Mn3MgC (Pm-3m) by r2SCAN → magnetic moment per atom 2.0 μB per atom
TaC (Immm) by rSCAN → electronic density of states near the Fermi level (within about 0.4 eV) 0.304 states/eV per atom
wurtzite InSb, (10-10) facet, 11.9 Å slab by r2SCAN → IP 4.7 eV [observed: InSb (F-43m): ionisation energy = 4.9 eV]
Pd3Ni4Ge4Si (Fmm2), Co_Pd (site 1 of 2), sublattice concentration 1/6 by LDA (remark: doubtful: the average over energy may be far from the value at the Fermi level itself, and can even change the other way) → electronic density of states near the Fermi level (within about 0.4 eV) 0.515 states/eV per atom
Fe4Ni, thin (001)-oriented layer, around 7 angstroms thick, outermost iron swapped out for tungsten by PBE → electronic density of states near the Fermi level (within about 0.2 eV) 1.506 states/eV per atom, spin polarisation near the Fermi level -40.83 %, maximum local spin moment 1.815 μB
LiAlO2 (P41212), (001) facet, 4.7 Å slab by rigid-ion Morse (force field) → surface energy σ 2.0 J/m^2
NaAg2SbS4 (I-42m), (100) surface, 6.1 Å film by PET-OMAD-S (machine-learned potential) → surface energy σ 0.3 J/m^2
hexagonal ZnTe (P63mc), (10-10) facet, 11.3 Å slab by LDA+U (remark: doubtful: it includes the strain energy of another functional's geometry) → surface energy σ 0.4 J/m^2 [observed: ZnTe (F-43m): surface energy = 0.56 J/m² ((110) face, fracture energy, fracture experiments)]
Ba2SbI (P3m1), V_I (q = 0), periodic cell with 36 atoms by PBEsol → mean radial shift ⟨Δr⟩ of the defect's first neighbours (negative if inward) -0.030 Å, maximum host-atom displacement 0.090 Å
FePtNi (P3m1), (11-20) facet, 6.7 Å slab by PBE → surface energy σ 1.9 J/m^2
SnGeSe4 (P2/m), P_Se (next to 2 Ge and 1 Sn), sublattice concentration 1/16 by PET-OMAD-S (machine-learned potential) (remark: doubtful: it includes the strain energy of another functional's geometry) → substitution energy 1.5 eV
Sb2S3, Sn_Sb (3-fold site) in a sheet, sublattice concentration 1/12 by HSE06 → electron affinity χ 5.5 eV
SnSi3 (P3m1), (11-20) facet, 6.1 Å film with H-terminated surfaces by PET-OMAD-S (machine-learned potential) → surface energy referenced to the bulk and molecular H2 0.136 J/m^2
PtNiGe (I-4m2), (100) facet, 5.8 Å slab by PBE → mean nearest-neighbor separation 2.407 Å, height difference between the highest and lowest nuclei in the film 4.129 Å, minimum atomic pair distance r_min 2.345 Å
Ta2NbC3 (C2/m) by PBE → electronic density of states near the Fermi level (within about 0.4 eV) 0.339 states/eV per atom
tetragonal InTe, (101) facet, 11.1 Å slab by LDA (remark: doubtful: it includes the strain energy of another functional's geometry) → surface energy σ 0.5 J/m^2
SnGe3SSe3 (R3m), V_Ge (q = 0) (next to 3 S and 3 Se), 32-atom supercell, elemental reference states by TPSS (remark: doubtful: it includes the strain energy of another functional's geometry) → formation energy 0.6 eV
WSiC2 (R3m) by PBEsol → electronic density of states near the Fermi level (within about 0.4 eV) 0.406 states/eV per atom
Nb5VN3 (Cm), (010) facet, 9.1 Å slab by PBE → electronic density of states near the Fermi level (within about 0.2 eV) 0.772 states/eV per atom
Hf3ZrO8 (P1), V_O (q = 0) (site 7 of 8), 24-atom supercell, elemental reference states by LDA (remark: doubtful: it includes the strain energy of another functional's geometry) → formation energy 7.1 eV
Mg6SiSnGe (Imm2), (100) facet, 9.2 Å slab by PBE → surface energy σ 0.7 J/m^2
corundum-type Ga2O3, (0001) facet, 9.1 Å slab by PW91 → electron affinity χ 4.3 eV [observed: Ga2O3 (C2/m): electron affinity = 4 eV]
stannite CuZn2InSe4, V_Cu (q = 0), periodic cell with 32 atoms by SCAN → calculated maximum bandgap in the neighbourhood of the Fermi energy 1.006 eV, calculated electronic gap between occupied and empty levels 0.000 eV
CrOCl (Pmmn), 2D slab, 2 layers thick by PBEsol+U → IP 6.6 eV
NaBi (P4/mmm), Cd substituting for Bi, 1 in 16 by LAK → electronic density of states near the Fermi level (within about 0.4 eV) 0.352 states/eV per atom
In2SeS (P3m1), 2D slab, 2 layers thick by PBE+D3(BJ) → effective mass of electrons 0.19 m0
rock-salt PbS (Fm-3m) by LDA → length of lattice vector a 5.852 Å, D_calc 7.932 g/cm^3, mean nearest-neighbor separation 2.926 Å, minimum atomic pair distance r_min 2.926 Å [observed: a = 5.94 Å (295 K, synchrotron X-ray powder diffraction), density = 7500 kg/m³ (cubic, 299 K)]
MnCo3 (Pmmm), (110) facet, 4.0 Å slab by vdW-DF (remark: doubtful: the cells may differ in a second way, such as a distortion that only some of them made, so their differences needn't come from the stated change) → magnetic moment per atom 2.2 μB per atom
Si3CGe2 (I-4m2) by PBEsol (remark: doubtful) → electronic density of states near the Fermi level (within about 0.2 eV) 0.084 states/eV per atom
orthorhombic Li2NiO2 by r2SCAN → length of lattice vector a 2.763 Å, lattice parameter b 3.765 Å, length of lattice vector c 8.846 Å [observed: a = 2.779, b = 3.743, c = 9.026 Å (diffraction, on the paper's own axes)]
InAs, thin (110)-oriented layer, around 9 angstroms thick, outermost arsenic swapped out for phosphorus by PBE → electron affinity χ 4.3 eV
SnBiSbTe4 (R3m), 2D slab, number of layers: 1 by rev-vdW-DF2 → IP 5.2 eV